DFT results

MgHgZnCdS$_{4}$ (Cm, no. 8) by PBEsol (remark: doubtful) => static ε$_{r}$ 11.0
RbKZrCl$_{6}$ (I-4, no. 82) by r2SCAN => static ε$_{r}$ 7.9
RbNaMg$_{2}$P$_{2}$ (P4mm, no. 99) by PBEsol (remark: doubtful) => static ε$_{r}$ 14.1
Al$_{2}$AsSb (I-42d, no. 122) by PBEsol (remark: doubtful) => static ε$_{r}$ 12.7
MgAl2Se4 (I-42m) by PBEsol => static ε$_{r}$ 8.3
zircon-type HfSiO$_{4}$ by PBEsol => static ε$_{r}$ 11.8 [experiment: static permittivity 9.71 (powder, LCR meter at 1 MHz)]
MgScGaSe4 (P222) by PBEsol => static ε$_{r}$ 9.8
ScInAl$_{2}$N$_{4}$ (R-3m, no. 166) by PBEsol => static ε$_{r}$ 30.0
YLuBiSbO8 (C2) by PBEsol (remark: doubtful) => static ε$_{r}$ 17.9
Yb$_{6}$O$_{6}$Se$_{2}$S (P-31m, no. 162) by PBEsol => static ε$_{r}$ 13.6
MgGaAlSe$_{2}$Te$_{2}$ (P1, no. 1) by PBEsol => static ε$_{r}$ 10.2
Rb$_{2}$KTaNb$_{2}$O$_{9}$ (P3m1, no. 156) by PBEsol => static ε$_{r}$ 43.8
InSnBr$_{3}$ (R-3, no. 148) by PBEsol (remark: doubtful) => static ε$_{r}$ 21.7
LiTa$_{3}$O$_{8}$ (P2$_{1}$/c, no. 14) by r2SCAN => static ε$_{r}$ 27.5
IrSbP (P2$_{1}$/c, no. 14) by PBEsol (remark: doubtful) => static ε$_{r}$ 27.1
Zn$_{2}$HgS$_{3}$ (Cmc2$_{1}$, no. 36) by PBEsol (remark: doubtful) => static ε$_{r}$ 11.6